Simulation summary

Experiment gives unstrained NaNbO3 (Pbcm) a volume of 11.88 Å³/atom (diffraction). We ran SevenNet-0 (machine-learned potential) on T1-phase NaNbO3 (under biaxial strain of -3% in the (001) plane) and found that its cell volume per atom is 11.8 Å^3/atom.
We ran PBEsol on Sr2HfTiO6 (space group P4/mmm) (under uniaxial strain of +1% in the [100] direction) and found that its cell volume per atom is 12.8 Å^3/atom.
We ran PBE on W4Ti (space group R-3m) and found that its cell volume per atom is 15.9 Å^3/atom.
When Mg3ZnSi4N8 (space group P1) is calculated with PBEsol, the cell volume per atom is 10.6 Å^3/atom.
As measured, LiTaO3 (R3c) has a volume of 10.57 Å³/atom (293 K, diffraction). We ran RPBE on ferroelectric LiTaO3 and found that its cell volume per atom is 11.2 Å^3/atom.
When SnSi3C4 (space group Amm2) (under uniaxial strain of +1.6% in the [100] direction) is calculated with GFN1-xTB (tight binding), the cell volume per atom is 11.8 Å^3/atom.
Experiment gives unstrained In2Ge2O7 (C2/m) a volume of 12.73 Å³/atom (300 K, diffraction). We ran PBEsol on thortveitite-type In2Ge2O7 (space group C2/m) (under uniaxial strain of +2% in the [010] direction) and found that its cell volume per atom is 13.1 Å^3/atom.
We ran PET-OMat-S (machine-learned potential) on Pd3Ni3GeSi2 (space group P-6) (under biaxial strain of +0.8% in the (0001) plane) and found that its cell volume per atom is 13.1 Å^3/atom.
When GeSiO4 (space group Fmmm) (under an applied pressure of 3 GPa) is calculated with MACE-MPA-0 (machine-learned potential), the cell volume per atom is 19.2 Å^3/atom.
We ran PBE on GeSiCSn (space group Pmm2) and found that its cell volume per atom is 18.5 Å^3/atom.
In the lab, unstrained LiCl (Fm-3m) shows a volume of 17.00 Å³/atom (diffraction). When rock-salt LiCl (space group Fm-3m) (+2% biaxial strain in the (110) plane) is calculated with r2SCAN, the cell volume per atom is 17.2 Å^3/atom.
When InBSb2 (space group R3m) (at 3 GPa) is calculated with r2SCAN, the cell volume per atom is 25.0 Å^3/atom.